[TASK] ordered In0.5Al0.5Te (R-3m): average DOS within approximately ±0.2 eV of the Fermi level = 0.086 states/eV per atom
[DFT-PBEsol] Ga2In4Sb3As3 (P-4m2): bulk modulus B_0 = 51 GPa
[DFT-PBEsol] CuSe (C2/m): average volume per atom = 17.0 Å3/atom; vs experiment: CuSe (P63/mmc): volume 19.31 Å³/atom (diffraction)
[EAM (force field)] CuCoTi6 (I4/mmm): modulus of rigidity (Hill average) = 34.69 GPa, E_Hill = 94.54 GPa, elastic stiffness c11 = 182.7 GPa, elastic stiffness c12 = 45.55 GPa, elastic stiffness c13 = 112.4 GPa, elastic stiffness c33 = 131.6 GPa
[DFT (r2SCAN)] TaCoGe (P42/mmc): ρ_calc = 11.01 g cm⁻³, mean NN distance = 2.484 Å
[r2SCAN+rVV10] Mo2AlN (P63/mmc), +1% biaxial strain in the (11-20) plane: average DOS within approximately ±0.2 eV of the Fermi level = 0.602 states/eV per atom
[DFT (r2SCAN)] fluorite-type NiSi2, +1.5% biaxial strain in the (001) plane, other dimensions held: mean NN distance = 2.355 Å, shortest center-to-vertex distance in the Ni coordination polyhedron = 2.355 Å, largest Ni–ligand distance in the first coordination shell = 2.355 Å
[DFT (LDA)] Pt4Pd (C2/m): average DOS within approximately ±0.2 eV of the Fermi level = 1.903 states/eV per atom